Calculated properties

triclinic ordered NaCd0.5Zn1.5Al0.5Ga0.5S4 (P1) by DD-RSH-CAM → computed min. direct gap 4.308 eV
zircon-type HfSiO4, under 15 GPa pressure by HLE17 → computed min. direct gap 6.249 eV
trigonal sodium indium titanium fluoride NaInTiF6 (P312) by MS-B86bl → computed min. direct gap 3.258 eV
cubic Hf-Pd-Pb compound HfPdPb (F-43m) by AM05 → computed min. direct gap 1.269 eV
MgZnTe2 (P-4m2) by TM → computed min. direct gap 1.894 eV
monoclinic lead tin cadmium selenide Pb2SnCdSe4 (Pm), at the lattice parameters of Pb2SnZnSe4 by rSCAN → computed min. direct gap 1.654 eV
cubic ordered Ge0.125Si0.875 (P-43m), uniaxial strain ∥ [111]: +1.2% by DFT-PBEsol → computed min. direct gap 0.242 eV
Ag2CdGeS4 (I-4), on the lattice of Ag2ZnGeS4 by HSE12 → computed min. direct gap 2.449 eV; vs experimental value: unstrained Ag2CdGeS4 (Pna21): band gap 2.32 eV (UV/vis/NIR diffuse reflectance)
Na2H2ClF3 (Pm) by rev-vdW-DF2 → computed min. direct gap 4.607 eV
tetragonal Sb4AlNAs4 (I-4), uniaxial strain ∥ [110]: -0.5% by TASK (remark: doubtful: the gap is so narrow that the bands may be crossed or inverted) → computed min. direct gap 0.321 eV
cubic cesium lutetium ruthenium hydride CsLuRuH6 (F-43m) by DFT-r2SCAN → computed min. direct gap 2.274 eV
rhombohedral indium lutetium aluminum sulfide In2LuAlS6 (R3) by DFT (LDA) → computed min. direct gap 1.660 eV
tetragonal CuAl3As2Se2 (P-4m2) by DFT (LDA) → computed min. direct gap 0.775 eV
monoclinic Rb2CAs2 (C2/m) by DFT-HSE06 → computed min. direct gap 2.167 eV
tetragonal Bi2O2Se (I4/mmm), biaxially strained by +1.5% in the (110) plane by DFT-r2SCAN → computed min. direct gap 1.603 eV
trigonal BaMgAg2V2O8 (P-3) by DFT (LDA) → computed min. direct gap 2.764 eV